First-principles data

K2NiAs2 [Cmcm], -2.4% biaxial strain in the (100) plane
functional: LDA
cell length a: 6.558 angstrom
b-axis length: 13.20 angstrom
cell parameter along the c axis: 5.479 angstrom
calculated density: 4.015 g/cm3
mean nearest-neighbour (NN) spacing: 2.665 angstrom
shortest K–X distance (X in the first shell): 3.072 angstrom
observed: K2NiAs2 (Cmcm): a = 6.606, b = 13.867, c = 5.745 Å (diffraction, on the paper's own axes)

GeSiO₄ [C2], +0.75% biaxial strain parallel to (001)
functional: PBEsol
longest Ge bond length in the first coordination shell: 1.773 angstrom
strain component in the direction normal to (001): -0.218 %